Computed values

| Compound | Symmetry | Case | Method | Result | expt. |
|---|---|---|---|---|---|
| ordered ZrSe₀.₇₅S₀.₂₅ | #107 | - | vdW-DF3-opt1 | theoretical electronic band gap 0.00 eV | - |
| OsAs4 | C2221 | - | PET-OMat-S (machine-learned potential) | ΔEf -0.06 eV/atom | - |
| BaSr2CaSe4 | P2/m | -1% uniaxial strain along [100] | DFT-PBEsol | volume 29.9 Å^3/atom | - |
| TaPt | #166 | - | DFT-PBEsol | longitudinal wave speed cL in a polycrystal 4.481 km/s; polycrystalline transverse sound velocity 2.287 km/s; Debye temperature from elastic constants 302.0 K | - |
| WPt₂ | #71 | pressurized to 12 GPa | AM05 | near-Fermi-level density of states (DOS, window half-width ≈ 0.2 eV) 0.521 states/eV per atom; mean Fermi velocity ⟨vF⟩ 5.993 10⁵ m/s | - |
| scandium(III) sulfide (Sc₂S₃) | #71 | - | TASK | theoretical electronic band gap 1.99 eV | Sc2S3 (Fddd): band gap = 2.53 eV (powder, diffuse reflection spectroscopy) |
| NbCoNiAl | F-43m | at 4.5 GPa | DFT (r2SCAN) | lowest Γ-point phonon frequency excluding acoustic modes (imaginary reported as negative) 185.1 cm^-1 | - |
| WCuNi2 | I-4m2 | on the lattice of WPtNi2 | DFT (r2SCAN) | avg. NN distance rNN 2.583 Å; mean distance between the copper site and the 12 closest atoms 2.631 Å | - |